Formula; Symmetry; System; Method; Remark; Result; expt.
MoVTe4; P-6m2; -; HSE06; -; largest spin moment on one atom 1.480 μB; -
Sc₃VO₄Br₄; No. 42; at 3 GPa; r²SCAN+D3(BJ); -; largest spin moment on one atom 1.627 μB; -
VWTaO₆; No. 102; -; HLE17; "not the ground state; doubtful: differences from other cells or methods may come from unequal k-meshes, smearings or other settings"; largest spin moment on one atom 2.417 μB; -
AgMnInTe₃; No. 1; -; HSE06; -; largest spin moment on one atom 4.459 μB; -
NiC₂N₂SeS; No. 8; -; LDA; -; largest spin moment on one atom 1.017 μB; -
TiVSn₂O₈; No. 71; -; rVV10+U; -; largest spin moment on one atom 0.997 μB; -
rutile VO2; P42/mnm; +1% uniaxial strain along [110]; HSE06; -; "largest spin moment on one atom 0.890 μB; energy relative to the unstrained cell 1.448 meV/atom; uniaxial stress, positive in tension 4.716 GPa"; -
LiLu₂RuO₆; No. 14; -; PBEsol; -; largest spin moment on one atom 1.892 μB; -
samarium oxysulfide; No. 164; -; HSE06; -; largest spin moment on one atom 4.895 μB; -
NaTbO₂; No. 141; -; HSE06; -; largest spin moment on one atom 5.907 μB; -
HfV2Se4; Imma; -; r2SCAN; -; largest spin moment on one atom 2.459 μB; -
Ba₂ErPO₆; No. 225; +1.6% axial strain in the [110] direction; OFR2; -; "largest spin moment on one atom 2.860 μB; energy relative to the unstrained cell -64.64 meV/atom; uniaxial stress, positive in tension 3.743 GPa"; -
FrOsF₆; No. 166; -2% (101̄0) biaxial strain; optB86b-vdW+SOC; -; "largest spin moment on one atom 2.027 μB; largest orbital moment on one atom, in size 0.149 μB"; -
CoFeO3; R3c; -; PBEsol; doubtful; "largest spin moment on one atom 2.970 μB; hole mass (harmonic mean over directions) 2.214 m_e"; -
CuNiGe₃O₈; No. 8; -0.75% (100) biaxial strain; BEEF-vdW; doubtful: the cell isn't fully relaxed; "largest spin moment on one atom 1.602 μB; energy relative to the unstrained cell 2.503 meV/atom; mean in-plane stress, positive in tension -2.716 GPa"; -
Fe₂Ga₂S₅; No. 164; ε = +2.4% along [112̄0], all other strain components zero; rMS-RPBEl; not the ground state; largest spin moment on one atom 3.528 μB; -
VHfS3Se; P3m1; -; HSE06; -; largest spin moment on one atom 1.251 μB; -
monoclinic lithium manganese(III) oxide; -; -; SCAN; not the ground state; largest spin moment on one atom 3.649 μB; LiMnO2 (Pmmn): ordered moment = 3.69 μB (for Mn, at 11 K, by neutron diffraction, on a powder)
Mg₃VO₄; No. 13; -2.4% (100) biaxial strain; PBEsol; -; "largest spin moment on one atom 1.902 μB; mean in-plane stress, positive in tension -9.030 GPa"; -
Ba₃NiO₄; No. 167; -; SOGGA; -; largest spin moment on one atom 1.244 μB; -
RbVCl₃; No. 194; -; PBEsol; not the ground state; largest spin moment on one atom 2.007 μB; ordered moment = 2.31 μB (for V, extrapolated to 0 K, by neutron scattering)
CuF3; C2/m; -; TASK; -; largest spin moment on one atom 1.122 μB; -
Mn₂CoAl; No. 216; +3% (110) biaxial strain; rev-vdW-DF2; -; largest spin moment on one atom 3.128 μB; -
CsAuMnTe₂; No. 67; -; LDA; not the ground state; largest spin moment on one atom 4.197 μB; -